Computed values

rhombohedral Na2ZrBr6 [R-3] was studied in hybrid DFT (HSE06), where its computed minimum vertical gap between the valence and conduction bands equals 3.88 eV.
Within hybrid DFT (HSE06), tetragonal AgZn2AlS4 [I-42m] is found to have a V/N of 20.6 Å³/atom.
monoclinic CoCuGa [P2/m] was studied in DFT (r2SCAN), where its maximum magnetic moment on an individual atom equals 1.07 Bohr magnetons, its μ_0M_s equals 0.00 T and its spin polarization ratio at the Fermi energy (absolute value) equals 0.0 %.
rhombohedral CsSbF6 (cesium hexafluoroantimonate) [R-3] was studied in r2SCAN+rVV10, where its total magnetic moment per atom equals 0.00 Bohr magnetons per atom.
H|Si1Ge2Si1|CH3 at +1.9% strain with 21×10¹² electrons per cm² was studied in Quantum ESPRESSO (PBE, charged gate), where its Stark shift of the band gap equals -27 meV, its applied gate bias equals 2.56 V and its capacitive equivalent thickness equals 1.74 nm.
cubic MgRu2Sn [Fm-3m] was studied in DFT (r2SCAN) (remark: the magnetic order is undecided), where its maximum magnetic moment on an individual atom equals 0.27 Bohr magnetons, its μ_0M_s equals 0.10 T, its spin polarization ratio at the Fermi energy (absolute value) equals 36 % and its ferromagnetic stabilization energy relative to the lowest competing magnetic order equals 3 meV per magnetic atom.
Sr2YNbO6 [P21/c] was studied in DFT (r2SCAN), where its total magnetic moment per atom equals 0.00 Bohr magnetons per atom.
Within r2SCAN+rVV10, the (010) surface of ThOs [Cmcm] is found to have an E_vac − EF of 3.17 eV.
Within DFT (r2SCAN), Ba2ZnO2Te [P4/mmm] is found to have a total magnetic moment per atom of 0.00 Bohr magnetons per atom.
Cu: the Cu(111) surface with 1 O and 1 Si added, structure 59f825 was studied in DFT (r2SCAN), where its total energy change from the initial state equals -0.19 eV.
H(i) in orthorhombic Pd8B [Pmmm] was studied in DFT (r2SCAN), where its binding energy of a single interstitial H atom equals 0.28 eV, its relaxation volume of one H interstitial equals 3.7 Å3 and its M_tot(host cell + one H atom) − M_tot(host cell) equals -1.78 Bohr magnetons.
hexagonal HoAl2 [P6/mmm] was studied in DFT (r2SCAN) (remark: 4f moments left out), where its total magnetic moment per atom equals 0.00 Bohr magnetons per atom. In experiments on HoAl2 (Fd-3m), the saturation moment per atom is 2.973 μB (single crystal, 4 K, SQUID magnetometry).